{"formula": "ScVO4", "sg": "C2/c", "xc": "r2SCAN+D3(BJ)-ATM", "calculated largest Eg near the Fermi energy [eV]": 2.769, "calculated electronic gap between occupied and empty levels [eV]": 2.769, "experiment": "ScVO4 (I41/amd): optical gap 3.49 eV (77 K, lowest band of the luminescence excitation spectrum)"}
{"formula": "TiPt2Cu", "sg": "I4/mmm, no. 139", "case": "Ta at the Ti position, 20% Ta", "xc": "r²SCAN", "density of states N(E) averaged over approximately EF ± 0.4 eV [states/eV per atom]": 0.374}
{"formula": "(11-20)-oriented LaFe2Si surface", "sg": "R-3m, no. 166", "case": "4.0 Å film", "xc": "r2SCAN+rVV10", "work function [eV]": 3.65}
{"formula": "HfPdCu", "sg": "P4/mmm", "xc": "vdW-DF-C09", "remark": "doubtful: it includes the strain energy of another functional's geometry", "ΔHf [eV per atom]": -0.52}
{"formula": "titanium trisulphide", "sg": "P2_1/m, no. 11", "case": "La at the Ti position, 1 in 8", "xc": "r2SCAN+D3(BJ)", "net spin magnetization integrated over the cell [Bohr magnetons]": 1, "maximum local spin moment [Bohr magnetons]": 0.094}
{"formula": "(010)-oriented Hf2Ta3Si4 surface", "sg": "P2_1/c, no. 14", "case": "10.2 Å film", "xc": "r²SCAN", "work function [eV]": 3.69}
{"formula": "Pb3O4", "sg": "Pbam", "case": "As substituting for Pb (site 1 of 2), 1 in 12", "xc": "TPSS", "remark": "doubtful", "net spin magnetization integrated over the cell [Bohr magnetons]": 0.333, "maximum local spin moment [Bohr magnetons]": 0.076}
{"formula": "(100)-oriented RuIr4 surface", "sg": "I4/m, no. 87", "case": "15.1 Å film", "xc": "GGA-PBEsol", "density of states N(E) averaged over approximately EF ± 0.2 eV [states/eV per atom]": 1.098}